PbSrTi2O6 in P4mm, constrained to the BaSrTi2O6 lattice
functional: DFT (PBE)
remark: without LO-TO splitting
highest Γ-point phonon frequency: 778 1/cm

niobium carbide (NbC) in Fm-3m, constrained to the VC lattice
functional: DFT (PBE)
remark: without LO-TO splitting
highest Γ-point phonon frequency: 759 1/cm

In3P2As in P3m1, (0001) plane strained biaxially by +1.5%
functional: DFT-LDA
remark: without LO-TO splitting
highest Γ-point phonon frequency: 323 1/cm

gray selenium (Se), ε_biax = +2.4% in the (0001) plane, all other strains zero
functional: PBE+D3(BJ)
remark: without LO-TO splitting
highest Γ-point phonon frequency: 205 1/cm
experiment: unstrained Se (trigonal selenium, P3121): highest zone-centre phonon = 237 cm⁻¹ (single crystal, A1, Raman)

rock-salt lithium chloride in Fm-3m, -1% axial strain in the [111] direction
functional: PET-MAD-S 1.6 (machine-learned potential)
remark: without LO-TO splitting
highest Γ-point phonon frequency: 194 1/cm
experiment: LiCl (Fm-3m): highest zone-centre phonon = 201 cm⁻¹ (film, far-infrared transmission)

fluorite-type cobalt disilicide
functional: DFT-LDA
remark: without LO-TO splitting
highest Γ-point phonon frequency: 349 1/cm

AlMoN2 in P-3m1, on the lattice of VMoN2
functional: PET-OMat-S (machine-learned potential)
remark: without LO-TO splitting
highest Γ-point phonon frequency: 676 1/cm

Ca3AsI3 in Pm-3m
functional: r2SCAN meta-GGA
remark: without LO-TO splitting
highest Γ-point phonon frequency: 183 1/cm

GaAl2B2N5 in R3m, -3.6% uniaxial strain along [0001]
functional: DFT (PBE)
remark: without LO-TO splitting
highest Γ-point phonon frequency: 1191 1/cm

Y2RhZn in P4/mmm, (001) plane strained biaxially by +3%
functional: MACE-MPA-0 (machine-learned potential)
remark: without LO-TO splitting
highest Γ-point phonon frequency: 159 1/cm

ScInAl2N4 in I-4, +2.4% uniaxial strain along [001]
functional: DFT (PBEsol)
remark: without LO-TO splitting
highest Γ-point phonon frequency: 667 1/cm

Co2NiSn in Fm-3m
functional: MACE-MPA-0 (machine-learned potential)
remark: without LO-TO splitting
highest Γ-point phonon frequency: 195 1/cm

Nb2GeSn in P-6m2
functional: DFT (PBE)
remark: without LO-TO splitting
highest Γ-point phonon frequency: 288 1/cm

Cs2O6IBr in Cm, (001) plane strained biaxially by -1%
functional: DFT (PBEsol)
remark: without LO-TO splitting
highest Γ-point phonon frequency: 784 1/cm

Sb3Ga3P2As4 in Cm
functional: PET-OMat-S (machine-learned potential)
remark: without LO-TO splitting
highest Γ-point phonon frequency: 325 1/cm

nickeline (NiAs) in P63/mmc, +2% biaxial strain in the (10-10) plane, other dimensions held
functional: DFT (PBEsol)
remark: without LO-TO splitting
highest Γ-point phonon frequency: 266 1/cm

Ru2CoAg in Pmmm
functional: MACE-MPA-0 (machine-learned potential)
remark: without LO-TO splitting
highest Γ-point phonon frequency: 194 1/cm

In3Ga2BN6 in P3m1
functional: GFN1-xTB (tight binding)
remark: without LO-TO splitting
highest Γ-point phonon frequency: 972 1/cm

FeCoNi in I4mm
functional: MEAM (force field)
remark: without LO-TO splitting
highest Γ-point phonon frequency: 279 1/cm

β-nickel monoaluminide, ε_biax = +1.6% in the (111) plane, all other strains zero
functional: EAM (force field)
remark: without LO-TO splitting
highest Γ-point phonon frequency: 319 1/cm

NiAs-type nickel antimonide, -1% axial strain in the [0001] direction
functional: r2SCAN meta-GGA
remark: without LO-TO splitting
highest Γ-point phonon frequency: 269 1/cm

InGaAs2N4 in P3m1
functional: PET-OMAD-S (machine-learned potential)
remark: without LO-TO splitting
highest Γ-point phonon frequency: 578 1/cm

B4NP3 in Pmm2
functional: DFT (PBE)
remark: without LO-TO splitting
highest Γ-point phonon frequency: 889 1/cm

ZrO2 in P42/nmc
functional: PET-OMAD-S (machine-learned potential)
remark: without LO-TO splitting
highest Γ-point phonon frequency: 632 1/cm
experiment: highest zone-centre phonon = 648 cm⁻¹ (tetragonal, powder, Raman spectroscopy)

GaAlN2 in P3m1, (0001) plane strained biaxially by +0.5%
functional: DFT (PBEsol)
remark: without LO-TO splitting
highest Γ-point phonon frequency: 696 1/cm

B1 yttrium antimonide
functional: DFT (PBE)
remark: without LO-TO splitting
highest Γ-point phonon frequency: 159 1/cm

Zn2InAlO5 in P63/mmc, +1% biaxial strain in the (0001) plane
functional: r2SCAN meta-GGA
remark: without LO-TO splitting
highest Γ-point phonon frequency: 753 1/cm

B1 zirconium nitride
functional: r²SCAN+SOC
remark: without LO-TO splitting
highest Γ-point phonon frequency: 488 1/cm

AuPd2Ge in Fm-3m
functional: PET-OMat-S (machine-learned potential)
remark: without LO-TO splitting
highest Γ-point phonon frequency: 149 1/cm

SnSi3C4 in P-43m, (111) plane strained biaxially by +1%
functional: DFT (PBEsol)
remark: without LO-TO splitting
highest Γ-point phonon frequency: 768 1/cm

Zr3GeO8 in Cmmm
functional: rigid-ion Morse (force field)
remark: without LO-TO splitting
highest Γ-point phonon frequency: 961 1/cm

wurtzite SiGe, (0001) plane strained biaxially by -1.6%
functional: PET-OMat-S (machine-learned potential)
remark: without LO-TO splitting
highest Γ-point phonon frequency: 409 1/cm
experiment: Si0.5Ge0.5 (diamond-type random alloy, Fd-3m): highest zone-centre phonon = 490 cm⁻¹ (film, 300 K, Raman scattering)